In experiments on C2H9N4O4P (Cc), the volume is 9.31 Å³/atom (293 K, diffraction). MACE-MPA-0+D3(BJ) (machine-learned potential) predicts that C<sub>2</sub>H<sub>9</sub>N<sub>4</sub>O<sub>4</sub>P (Cc, monoclinic) has a volume of 9.5 Å³/atom.
BEEF-vdW predicts that ordered Ba<sub>0.5</sub>Sr<sub>0.5</sub>Sn<sub>2</sub> (P2/m, monoclinic) has a volume of 36.0 Å³/atom.
mBEEF predicts that V<sub>2</sub>Sn (I4/mmm, tetragonal) ((001) in-plane biaxial strain of +4.5%) has a volume of 16.1 Å³/atom.
DFT-r2SCAN predicts that Re<sub>3</sub>Ir (Pm-3m, cubic) ((001) in-plane biaxial strain of +2%) has a volume of 14.8 Å³/atom.
PET-OMat-S (machine-learned potential) predicts that Co2BiCu2In (P3m1) has a volume of 15.9 Å³/atom.
PET-OMAD-S (machine-learned potential) predicts that Ag<sub>12</sub>In<sub>3</sub>Bi (Im-3m, cubic) (uniaxially strained by -3.6% along [001]) has a volume of 18.2 Å³/atom.
DFT-r2SCAN predicts that PdNiGe<sub>2</sub> (P2<sub>1</sub>/m, monoclinic) (uniaxially strained by -2.4% along [001]) has a volume of 14.6 Å³/atom.
DFT (LDA) predicts that BeCu<sub>2</sub>SiS<sub>4</sub> (I-42m, tetragonal) has a volume of 15.8 Å³/atom.
DFT-PBEsol predicts that Ti<sub>3</sub>Ru<sub>4</sub>Ir<sub>2</sub>Al<sub>3</sub> (P-3m1, trigonal) has a volume of 13.7 Å³/atom.
PET-OMAD-S (machine-learned potential) predicts that InGa<sub>3</sub>PNAs<sub>2</sub> (Pmm2, orthorhombic) has a volume of 19.9 Å³/atom.
DFT-PBEsol predicts that In<sub>5</sub>AsAlP<sub>7</sub> (R3m, rhombohedral) has a volume of 24.2 Å³/atom.
DFT-PBEsol predicts that Al<sub>13</sub>C<sub>2</sub> (R-3m, rhombohedral) has a volume of 20.5 Å³/atom.
rev-vdW-DF2 predicts that ZrSeTe (P6<sub>3</sub>mc, hexagonal) has a volume of 28.3 Å³/atom.
DFT-PBEsol gives Pd<sub>3</sub>Co (P6<sub>3</sub>/mmc, hexagonal) ((0001) in-plane biaxial strain of +1.5%) a volume of 14.0 Å³/atom.
DFT (LDA) gives Y<sub>2</sub>Sn (P4/nmm, tetragonal) a volume of 27.1 Å³/atom.
PET-OMat-S (machine-learned potential) gives MoPtPdCu (F-43m, cubic) a volume of 14.9 Å³/atom.
Measurements on LaTaO4 (Cmc21) find a volume of 13.72 Å³/atom (diffraction). MACE-MPA-0 (machine-learned potential) predicts that orthorhombic lanthanum tantalate has a volume of 14.1 Å³/atom.
r2SCAN+D3(BJ) predicts that CBrN (Pmmn, orthorhombic) ((010) in-plane biaxial strain of +0.8%) has a volume of 22.0 Å³/atom.
DFT-HSE06 gives HfNi<sub>4</sub>Cd (F-43m, cubic) a volume of 13.2 Å³/atom.
DFT (LDA) gives Ni<sub>3</sub>CoInBi (P-6m2, hexagonal) a volume of 13.6 Å³/atom.
As measured, NiS2 (Pa-3) has a volume of 15.33 Å³/atom (diffraction). vdW-DF-cx gives NiS<sub>2</sub> (nickel disulfide) (P-3m1, trigonal) a volume of 14.8 Å³/atom.
DFT-PBEsol predicts that Zr4MnPdP2 (Pm) has a volume of 17.2 Å³/atom.
PET-OMat-S (machine-learned potential) gives Cu2InAlSe4 (Ama2) a volume of 23.7 Å³/atom.
DFT-r2SCAN gives TiRu<sub>2</sub>Si (Fm-3m, cubic) (uniaxially strained by +1% along [110]) a volume of 13.3 Å³/atom.
DFT-r2SCAN gives In6TaVO8 (Pmm2) (-1.6% biaxial strain in the (001) plane) a volume of 19.1 Å³/atom.
As measured, LiO2 (Fm-3m) has a volume of 8.59 Å³/atom (diffraction). HSEsol gives LiO<sub>2</sub> (lithium superoxide) (P4<sub>2</sub>/mnm, tetragonal) a volume of 9.4 Å³/atom.
DFT-HSE06 gives InAl<sub>4</sub>As<sub>4</sub>Sb (I-4m2, tetragonal) ((001) in-plane biaxial strain of +2.4%) a volume of 25.7 Å³/atom.
DFT-r2SCAN gives Ti2RuSi2 (P4/mbm) (-2.4% uniaxial strain along [100]) a volume of 14.4 Å³/atom.
rev-vdW-DF2 gives Sn<sub>4</sub>S<sub>4</sub>SeTe<sub>3</sub> (P3m1, trigonal) ((0001) in-plane biaxial strain of +1%) a volume of 27.0 Å³/atom.
In the lab, ScVO4 (I41/amd) shows a volume of 11.79 Å³/atom (296 K, diffraction). DFT-PBEsol gives zircon-type ScVO4 (I41/amd) a volume of 11.7 Å³/atom.
PET-OMAD-S (machine-learned potential) gives YSc<sub>3</sub>In<sub>2</sub>N<sub>6</sub> (Amm2, orthorhombic) ((001) in-plane biaxial strain of -2.4%) a volume of 11.9 Å³/atom.
DFT-PBEsol gives MgPd4Ag4 (I4/mmm) a volume of 15.6 Å³/atom.